Ni2In-type MnNiGe by optB86b-vdW => volume per atom 12.4 Å3/atom
α-WSi2 by SevenNet-0 (machine-learned potential) => bulk modulus B 217 GPa [experiment: bulk modulus 222 GPa]
ZnMnSeS (P3m1), 4 + 4 superlattice by PBE => calculated density 4.176 g/cc, ⟨d_NN⟩ 2.439 angstrom, lattice constant a 4.014 angstrom, lattice constant c 26.38 angstrom, mean separation ⟨d⟩ between sulfur and its 4 closest neighbors 2.425 angstrom, mean separation ⟨d⟩ between selenium and its 4 closest neighbors 2.504 angstrom
TaS2, sheet, two layers, parallel, S over a hollow by PBE+D3(BJ) => near-Fermi-level density of states (DOS, window half-width ≈ 0.2 eV) 0.734 states/eV per atom, bilayer binding energy 0.524 J m-2
Bi2Te3, sheet, two layers, parallel, Te over a deeper Te by HSE06 => calculated bandgap energy 0.88 eV
Sn2S3Se (P3m1) by PBE+D3(BJ) => lattice constant a 3.708 angstrom, lattice constant c 11.77 angstrom, calculated density 4.887 g/cc, ⟨d_NN⟩ 2.611 angstrom, mean separation ⟨d⟩ between tin and its 6 closest neighbors 2.619 angstrom
GeC, sheet, two layers, turned 180°, C over Ge by LDA (VWN) => calculated smallest direct gap 2.008 eV
MgGeAsP (I212121), 1 + 1 superlattice by MACE-MPA-0 (machine-learned potential) => G_VRH 21.76 GPa, Hill-averaged Young's modulus 58.64 GPa, maximum phonon frequency at Γ (simulation cell) 338.6 1/cm, ν_VRH 0.347, longitudinal acoustic velocity (polycrystalline average) 5.130 km s⁻¹, transverse acoustic velocity v_T in polycrystalline form 2.480 km s⁻¹
TaInSeS (Pmm2), 1 + 1 superlattice by revPBE => near-Fermi-level density of states (DOS, window half-width ≈ 0.4 eV) 0.422 states/eV per atom
ZrN (P63/mmc) by PBEsol => volume per atom 11.8 Å3/atom [experiment: ZrN (Fm-3m): volume 11.99 Å³/atom (diffraction)]
PtNiZn2 (Pmmm) by MACE-MPA-0 (machine-learned potential) => ΔH_f -0.40 eV/atom
WMoSe2S2 (P-6m2), 2 + 2 superlattice by PBE+D3(BJ) => stiffness matrix element C13 12.16 GPa, stiffness matrix element C33 66.98 GPa, stiffness matrix element C44 22.31 GPa, ν_VRH 0.199
hexagonal FeTe (P63/mmc) by SevenNet-l3i5 (machine-learned potential) => ΔH_f 0.00 eV/atom
Ni2MnFe (P-6m2), 1 + 1 superlattice by WC => near-Fermi-level density of states (DOS, window half-width ≈ 0.4 eV) 1.316 states/eV per atom, near-E_F spin polarization -9.18 %, maximum atom-resolved spin moment 2.343 μ_B
Ga2O3 (Cmc21) by GW (G0W0@PBE) => calculated bandgap energy 4.69 eV [experiment: Ga2O3 (β, monoclinic): band gap 4.8 eV (approximate)]
Ta2Zr2Si3Ge (Pm) by r2SCAN => near-Fermi-level density of states (DOS, window half-width ≈ 0.4 eV) 0.409 states/eV per atom
MnCoPt2Pd2Ni2 (Pmmm), 1 + 1 superlattice by vdW-DF2 => magnetic moment per atom 1.04 Bohr magnetons per atom
HfSeTe, sheet, two layers, turned 180°, Te over Te by PBE => near-Fermi-level density of states (DOS, window half-width ≈ 0.2 eV) 0.208 states/eV per atom
Mn2Al2SiGe (P4mm), 1 + 1 superlattice by SevenNet-0 (machine-learned potential) => G_VRH 22.55 GPa, Hill-averaged Young's modulus 63.60 GPa, maximum phonon frequency at Γ (simulation cell) 305.2 1/cm, ν_VRH 0.410, longitudinal acoustic velocity (polycrystalline average) 5.402 km s⁻¹, transverse acoustic velocity v_T in polycrystalline form 2.107 km s⁻¹
TaSTe, sheet, two layers, parallel, S over S by PBE+D3(BJ) (remark: doubtful) => workfunction 4.19 eV
NaBiTeSe (P3m1), 4 + 4 superlattice by PET-MAD-S 1.6+D3(BJ) (machine-learned potential) => volume per atom 36.6 Å3/atom
Sc2TaNbO8 (P-1), 2 + 2 superlattice by PBE (remark: doubtful: it includes the strain energy of another functional's geometry) => ΔH_f -3.10 eV/atom
InSn (P4/mmm), 1 + 1 superlattice by LDA => ρλ product along [001] 7.531 10⁻¹⁶ Ω m²
Ni (Fm-3m) by PBE => near-Fermi-level density of states (DOS, window half-width ≈ 0.4 eV) 1.496 states/eV per atom, near-E_F spin polarization -65.70 %, maximum atom-resolved spin moment 0.655 μ_B [experiment: ordered moment 0.62 μB (for Ni, neutron scattering)]
HgSiN2 (P3m1) by PBEsol => calculated density 8.669 g/cc, ⟨d_NN⟩ 1.851 angstrom, lattice constant a 3.100 angstrom, lattice constant c 5.907 angstrom, ⟨d_NN⟩ for Si 1.634 angstrom
PbCl2 (Fm-3m) by SevenNet-l3i5 (machine-learned potential) => ΔH_f -1.19 eV/atom [experiment: PbCl2 (Pnma): formation enthalpy -359.5 kJ/mol (at 298 K)]
ScBiSe2Te, sheet, two layers, parallel, Te over Se by PET-OMAD-S+D3(BJ) (machine-learned potential) => bilayer binding energy 0.451 J m-2
MoSTe, sheet, two layers, parallel, S over Te by PBE+D3(BJ) (remark: doubtful) => workfunction 3.28 eV
InGaAsP (Pmm2) by PBEsol (remark: doubtful: the gap is so narrow that the bands may be inverted) => hole eff. mass (directional harmonic avg.) 0.062 m0
c-Si by Tersoff (force field) => volume per atom 20.0 Å3/atom [experiment: volume 20.02 Å³/atom (diffraction)]
WSe2, sheet, two layers, parallel, Se over Se by r2SCAN => electron affinity (EA) 3.64 eV
HfSnS3Se (P3m1) by SevenNet-l3i5+D3(BJ) (machine-learned potential) => ΔH_f -1.03 eV/atom